Q: What does PBE+U give for Rb4V2O7 in C2/m?
A: The lattice constant a is 10.83 Å, the cell length b is 6.581 Å, the unit-cell parameter c is 7.660 Å and the lattice angle β of the conventional cell is 102.3 °.

Q: What does PBE give for IrNi2Au in Pmmm, #47 (under 3 GPa pressure)?
A: The lattice constant a is 2.725 Å, the cell length b is 3.546 Å, the unit-cell parameter c is 5.551 Å, the mass density is 15.68 g/cm^3, the mean nearest-neighbor separation is 2.570 Å and the shortest Ir–neighbor distance in the first coordination shell is 2.563 Å.

Task: estimate the PBE+D3(BJ) result for NbMoS3Se in P3m1, #156 (+0.5% strain applied along the [1-100] axis).
Answer: lattice constant a 3.269 Å, unit-cell parameter c 12.07 Å, mass density 5.429 g/cm^3, mean nearest-neighbor separation 2.453 Å, shortest Se–neighbor distance in the first coordination shell 2.534 Å and first-shell Se bond distance (max.) 2.538 Å

Task: estimate the rev-vdW-DF2 result for WNbP2Br2 in P-6m2, #187 (biaxially strained by +1.6% in the (0001) plane).
Answer: lattice constant a 3.321 Å, unit-cell parameter c 12.41 Å, mass density 6.987 g/cm^3, mean nearest-neighbor separation 2.564 Å, shortest Br–neighbor distance in the first coordination shell 2.671 Å and first-shell Br bond distance (max.) 2.671 Å

Q: What does PBE give for KLaCr2O6 in P4/mmm, #123?
A: The lattice constant a is 3.885 Å, the unit-cell parameter c is 7.557 Å, the mass density is 5.504 g/cm^3, the mean nearest-neighbor separation is 2.060 Å, the shortest O–neighbor distance in the first coordination shell is 1.824 Å and the first-shell O bond distance (max.) is 1.954 Å.

Task: estimate the PBEsol result for zircon-type ZrSiO4 (biaxially strained by -0.75% in the (001) plane).
Answer: lattice constant a 6.568 Å, unit-cell parameter c 6.017 Å, mass density 4.691 g/cm^3, mean nearest-neighbor separation 1.710 Å, shortest O–neighbor distance in the first coordination shell 1.630 Å and first-shell O bond distance (max.) 1.630 Å
In the lab, unstrained ZrSiO4 (zircon, I41/amd) shows a = 6.604, c = 5.979 Å (synthetic). In the lab, unstrained ZrSiO4 (α, I41/amd) shows a density of 4.7 g/cm³.

Q: What does PBE give for PbSrHfSnO6 in Pmmm, #47 (under 3 GPa pressure)?
A: The lattice constant a is 4.130 Å, the cell length b is 5.793 Å, the unit-cell parameter c is 5.802 Å, the mass density is 8.230 g/cm^3, the mean nearest-neighbor separation is 2.218 Å and the shortest O–neighbor distance in the first coordination shell is 2.042 Å.

Task: estimate the PBE result for Tb2Cr6AsP4 in I4/mmm, #139.
Answer: lattice constant a 3.887 Å and unit-cell parameter c 26.70 Å

Q: What does r2SCAN+D3(BJ) give for niobium(IV) bromide in C2/m, #12?
A: The lattice constant a is 12.43 Å, the cell length b is 7.162 Å, the unit-cell parameter c is 8.666 Å, the mass density is 4.748 g/cm^3, the mean nearest-neighbor separation is 2.533 Å and the lattice angle β of the conventional cell is 131.6 °.
When NbBr4 (C2/m) is measured, b = 7.182 Å (298 K, powder X-ray diffraction, on the paper's own axes). When NbBr4 (orthorhombic) is measured, the density is 4.77 g/cm³ (X-ray density).

Task: estimate the PBE result for LiBiGe2O6 in P4/mmm, #123 (under 6 GPa pressure).
Answer: lattice constant a 3.733 Å, unit-cell parameter c 7.594 Å, mass density 7.174 g/cm^3, mean nearest-neighbor separation 2.014 Å, shortest Ge–neighbor distance in the first coordination shell 1.799 Å and first-shell Ge bond distance (max.) 1.997 Å

Task: estimate the PBEsol result for Ga7As6Sb in I-4m2, #119 (biaxially strained by +0.8% in the (001) plane).
Answer: lattice constant a 4.089 Å, unit-cell parameter c 39.66 Å, mass density 5.305 g/cm^3, mean nearest-neighbor separation 2.479 Å, shortest Sb–neighbor distance in the first coordination shell 2.595 Å and first-shell Sb bond distance (max.) 2.595 Å

Q: What does PBEsol give for HfZr2N3 in Cmcm?
A: The lattice constant a is 4.534 Å, the cell length b is 13.60 Å, the unit-cell parameter c is 4.535 Å, the mass density is 9.572 g/cm^3, the mean nearest-neighbor separation is 2.248 Å and the shortest N–neighbor distance in the first coordination shell is 2.223 Å.

Q: What does PBE give for CuAlCr4S8 in F-43m, #216 (+2% strain applied along the [111] axis)?
A: The lattice constant a is 9.994 Å, the mass density is 3.695 g/cm^3, the mean nearest-neighbor separation is 2.327 Å, the shortest Al–neighbor distance in the first coordination shell is 2.297 Å, the first-shell Al bond distance (max.) is 2.317 Å and the average transverse strain is -0.535 %.
When unstrained CuAlCr4S8 (F-43m) is measured, a = 9.941 Å (300 K, synchrotron powder XRD).

Q: What does r²SCAN give for ordered Mg0.375Zn0.625O in Pm, #6 (-1% strain applied along the [001] axis)?
A: The lattice constant a is 7.564 Å, the cell length b is 3.267 Å, the unit-cell parameter c is 7.668 Å, the mass density is 4.641 g/cm^3, the mean nearest-neighbor separation is 1.966 Å and the shortest O–neighbor distance in the first coordination shell is 1.955 Å.

Q: What does PBEsol give for Hg4ZnTe5 in R3m?
A: The lattice constant a is 4.546 Å, the unit-cell parameter c is 55.74 Å, the mass density is 7.521 g/cm^3 and the mean nearest-neighbor separation is 2.764 Å.

Task: estimate the PBE+U result for V5FeO9F3 in Amm2, #38.
Answer: lattice constant a 9.096 Å, cell length b 6.378 Å and unit-cell parameter c 6.886 Å

Q: What does PBE give for Fe6GeSi in P4/mmm (-2% biaxial strain in the (001) plane)?
A: The lattice constant a is 3.545 Å, the unit-cell parameter c is 7.413 Å, the mass density is 7.767 g/cm^3, the mean nearest-neighbor separation is 2.507 Å, the shortest Fe–neighbor distance in the first coordination shell is 2.507 Å and the first-shell Fe bond distance (max.) is 2.589 Å.

Q: What does PBE give for copper monoxide in P42/mmc, #131 (biaxially strained by -1.5% in the (001) plane)?
A: The lattice constant a is 2.900 Å, the unit-cell parameter c is 5.221 Å, the mass density is 6.017 g/cm^3, the mean nearest-neighbor separation is 1.951 Å, the shortest O–neighbor distance in the first coordination shell is 1.951 Å and the first-shell O bond distance (max.) is 1.951 Å.
Experimentally, unstrained CuO (monoclinic, C2/c) has a density of 6.45 g/cm³ (293 K).

Task: estimate the PBEsol result for Cd2Zn6S5Se3 in P3m1, #156 (biaxially strained by +1.5% in the (11-20) plane).
Answer: lattice constant a 3.958 Å, unit-cell parameter c 26.40 Å, mass density 4.770 g/cm^3, mean nearest-neighbor separation 2.392 Å, shortest Se–neighbor distance in the first coordination shell 2.437 Å and first-shell Se bond distance (max.) 2.632 Å

Task: estimate the PBEsol result for FePtNi2 in R-3m, #166 (-1% strain applied along the [0001] axis).
Answer: lattice constant a 2.614 Å, unit-cell parameter c 24.39 Å, mass density 12.71 g/cm^3, mean nearest-neighbor separation 2.475 Å, shortest Ni–neighbor distance in the first coordination shell 2.429 Å and first-shell Ni bond distance (max.) 2.636 Å

Q: What does PBEsol give for ordered Al0.75In0.25N in I4/mmm, #139 (+1.2% strain applied along the [001] axis)?
A: The lattice constant a is 4.250 Å, the unit-cell parameter c is 8.484 Å, the mass density is 5.458 g/cm^3, the mean nearest-neighbor separation is 2.066 Å, the shortest In–neighbor distance in the first coordination shell is 2.125 Å and the first-shell In bond distance (max.) is 2.269 Å.

Task: estimate the PBE result for Mn2AuZn in P4/mmm (-2.25% uniaxial strain along [001]).
Answer: lattice constant a 3.263 Å, unit-cell parameter c 5.681 Å, mass density 10.22 g/cm^3, mean nearest-neighbor separation 2.693 Å, shortest Mn–neighbor distance in the first coordination shell 2.677 Å and first-shell Mn bond distance (max.) 3.263 Å

Task: estimate the PBE result for Ba6GeN2Te in P-6m2, #187.
Answer: lattice constant a 7.624 Å, unit-cell parameter c 6.736 Å, mass density 5.154 g/cm^3, mean nearest-neighbor separation 2.923 Å, shortest N–neighbor distance in the first coordination shell 2.693 Å and first-shell N bond distance (max.) 2.712 Å

Task: estimate the PBE result for potarite (PdHg) in P4/mmm, #123.
Answer: lattice constant a 3.084 Å, unit-cell parameter c 3.814 Å, mass density 14.05 g/cm^3, mean nearest-neighbor separation 2.897 Å, shortest Pd–neighbor distance in the first coordination shell 2.897 Å and first-shell Pd bond distance (max.) 3.084 Å
In experiments on it, a = 3.026, c = 3.702 Å (AuCu type) and the density is 14.88 g/cm³ (potarite).